First-principles data

Calculations on lithium metaaluminate (P6_3mc, hexagonal) with HSE06 yield a calculated least direct gap of 8.35 eV.
With HSE06, we obtain for F6GeHg3O2 (P-3m1, trigonal) a calculated least direct gap of 3.70 eV.
With r²SCAN+rVV10, we obtain for vanadium(III) oxide bromide (R-3m, rhombohedral) a calculated least direct gap of 1.31 eV.
Calculations on lithium tetrahydroborate (Cmc2_1, orthorhombic) with r2SCAN yield a calculated least direct gap of 7.45 eV.
With HSE06, we obtain for barium beryllium titanium oxide (BaBeTiO4) (P6_3, hexagonal) a calculated least direct gap of 6.01 eV.
Calculations on NNbO3Zr (P2_1, monoclinic) with r²SCANh yield a calculated least direct gap of 3.77 eV, a density of 6.05 g/cm³ and an energy above competing phases of 56 meV/atom.
With HSE06, we obtain for LaWN3 (Cmcm) a calculated least direct gap of 2.33 eV. Measurements on LaWN3 (R3c) find a smallest direct gap of 2.2 eV (powder).
With HSE06, we obtain for TlCr2F7 (C2/m) a calculated least direct gap of 3.97 eV.
Calculations on silver niobium selenide (Ag3NbSe4) (P-43m, cubic) with HSE06 yield a calculated least direct gap of 2.57 eV.
Calculations on barium manganese zinc arsenide (BaMnZnAs2) (I-4m2, tetragonal) with r2SCAN yield a calculated least direct gap of 0.93 eV.
With HSE06, we obtain for Li2V3O7 (P1) a calculated least direct gap of 2.83 eV and a density of 3.74 g/cm³.
With HSE06, we obtain for elpasolite-type AlF6NaRb2 a calculated least direct gap of 9.46 eV.
Calculations on Bi3F5O4Th (P2_1/m, monoclinic) with HSE06 yield a calculated least direct gap of 4.70 eV and a calculated band gap with spin-orbit coupling of 4.18 eV.
Calculations on scandium plutonium oxide (Sc6PuO12) (R-3, rhombohedral) with r2SCAN yield a calculated least direct gap of 0.96 eV.
With HSE06, we obtain for Cl4Cs2F2Zr (C2/m, monoclinic) a calculated least direct gap of 5.13 eV.
With HSE06, we obtain for CsLi3Hg2S4 (I-4m2) a calculated least direct gap of 2.25 eV.
With r²SCAN+rVV10, we obtain for AsTe2Tl (I4_1md, tetragonal) a calculated least direct gap of 0.64 eV.
Calculations on strontium copper fluoride (SrCuF4) (I4/mcm, tetragonal) with HSE06 yield a calculated least direct gap of 5.63 eV.
Calculations on ordered Cs0.5Rb0.5AuI3 (Cm, monoclinic) with HSEsol yield a calculated least direct gap of 1.27 eV, a density of 5.59 g/cm³ and an energy above competing phases of 4 meV/atom.
Calculations on I2S2Th (C2/m, monoclinic) with HSE06 yield a calculated least direct gap of 3.08 eV.
With HSEsol, we obtain for potassium titanium selenide (K2TiSe3) (Cmcm, orthorhombic) a calculated least direct gap of 1.58 eV, a density of 3.43 g/cm³ and an energy above competing phases of -15 meV/atom.
With HSE06, we obtain for rubidium palladium telluride (Rb2Pd3Te4) (Fmmm, orthorhombic) a calculated least direct gap of 1.23 eV.
With HSE06, we obtain for Ca2TeCl2 (R-3m) a calculated least direct gap of 3.84 eV.
With r²SCAN+U, we obtain for SrGd2Fe2O7 (Cmc21) a calculated least direct gap of 2.83 eV.
Calculations on sodium lutetium tetrafluoride (P3, trigonal) with HSE06 yield a calculated least direct gap of 9.80 eV.
Calculations on potassium tetrachlorochromate(II) (P4/mmm, tetragonal) with r²SCAN+U yield a calculated least direct gap of 3.17 eV.
With HSE06, we obtain for sodium titanium sulfide (Na4TiS4) (I-42m, tetragonal) a calculated least direct gap of 3.54 eV.
Calculations on CsK2VS4 (P-4) with HSE06 yield a calculated least direct gap of 2.63 eV.
Calculations on barium mercury oxide (BaHgO2) (P6_3/mmc, hexagonal) with HSE06 yield a calculated least direct gap of 4.03 eV, a density of 6.42 g/cm³ and an energy above competing phases of -226 meV/atom.
With HSE06, we obtain for NaBa4TlBi4 intermetallic (I222, orthorhombic) a calculated least direct gap of 0.55 eV.
With HSE06, we obtain for orthorhombic potassium cadmium trifluoride a calculated least direct gap of 5.42 eV.
Calculations on Be5I10Se2Zn2 (P1, triclinic) with HSE06 yield a calculated least direct gap of 3.98 eV.